Computed values

| Crystal | Symmetry | Case | Method | Remark | Result | experiment |
|---|---|---|---|---|---|---|
| orthorhombic Ga₂SiO₅ | Pnma | (010) in-plane biaxial strain of -1% | GFN1-xTB (tight binding) | - | E(ε) − E(0) 1.419 meV atom⁻¹; average in-plane stress (σxx + σyy)/2 (tensile > 0) -1.842 GPa | - |
| trigonal vanadium molybdenum nitride (VMo₃N₄) | P-3m1 | (0001) in-plane biaxial strain of +2%, no out-of-plane cell relaxation | DFT (r2SCAN) | - | electronic density of states near the Fermi level (within about 0.2 eV) 0.427 states/eV per atom; E(ε) − E(0) 18.48 meV atom⁻¹; average in-plane stress (σxx + σyy)/2 (tensile > 0) 14.92 GPa | - |
| trigonal cesium rubidium iodide (CsRbI₂) | P-3m1 | lattice parameters set to CsRbBr₂ values | GW (G₀W₀@PBE) | - | computed energy gap 6.3 eV | - |
| LaLuO3 | P3m1 | - | rSCAN | doubtful: it includes the strain energy of another functional's geometry | E_f -3.8 eV atom⁻¹ | - |
| monoclinic silver nickel vanadium oxide (Ag₂NiV₃O₁₀) | Pm | - | PBE+U | - | E_f -1.7 eV atom⁻¹ | - |
| hcp cadmium | - | - | revPBE | - | electronic density of states near the Fermi level (within about 0.2 eV) 0.361 states/eV per atom | - |
| tetragonal lithium copper phosphide (LiCu₂P₂) | I4/mmm | - | PET-OMat-S (machine-learned potential) | - | volume 14 Å^3/atom | volume = 14.43 Å³/atom (diffraction) |
| tetragonal TiCdO₂S | P4/mmm | - | optB86b-vdW | - | electronic density of states near the Fermi level (within about 0.2 eV) 0.140 states/eV per atom | - |